DFT (PBEsol) gives a sheet of Zr2S3Se (on the lattice of Sn2S3Se) a mean electron mass of 0.45 electron masses.
GFN1-xTB (tight binding) gives In7AlN8 (Pm, monoclinic) a bulk modulus of 79 GPa.
When ScPO4 (I41/amd) is measured, the optical gap is 7.5 eV (powder, exciton peak in VUV luminescence excitation spectrum). hybrid DFT (HSE06) predicts that zircon-type ScPO4 has a calculated band gap of 6.7 eV.
In the lab, SnO (P4/nmm) shows a volume of 17.46 Å³/atom (diffraction). rVV10 gives SnO (Fm-3m) a volume of 17 Å³ per atom.